Q: What does DFT-LDA give for Al3As5GaIn (space group Imm2)?
A: The ΔEf is -0.40 eV per atom.

Task: estimate the GGA-PBEsol result for Mg3HgS3Se (space group Cm).
Answer: B0 55 GPa

Q: What does r2SCAN meta-GGA give for AlTaV (space group Imma)?
A: The ΔEf is -0.25 eV per atom.

In the lab, unstrained AgGaS2 (I-42d) shows a highest zone-centre phonon of 368.3 cm⁻¹ (E(TO) mode).
Task: estimate the HSE06 hybrid DFT result for tetragonal AgGaS2 (+3% (110) biaxial strain, out-of-plane dimension fixed) (remark: without LO-TO splitting).
Answer: highest optical phonon frequency at Γ 340 1/cm

Task: estimate the r2SCAN meta-GGA result for Ir2NiGa (space group P4/mmm).
Answer: lowest zone-centre optic mode frequency (negative when imaginary) 74.02 1/cm

Task: estimate the r2SCAN meta-GGA result for Ag3AsO4 (space group P-43n) (+1% biaxial strain in the (001) plane).
Answer: strain energy 0.793 meV atom⁻¹ and mean biaxial stress (tension positive) 0.866 GPa

Q: What does r2SCAN meta-GGA give for B2FeIrSr (space group I-4m2)?
A: The DOS within ~0.2 eV of EF is 0.600 states/eV per atom, the spin polarization P close to the Fermi level is -76.76 % and the maximum spin magnetic moment on a single atom is 1.357 Bohr magnetons.

Task: estimate the r2SCAN meta-GGA result for H4La4S2SeTe (space group C2/m) (+0.8% (001) biaxial strain).
Answer: distance from La to its farthest first-shell neighbor 2.410 Å and εzz (z normal to the (001) plane) -0.400 %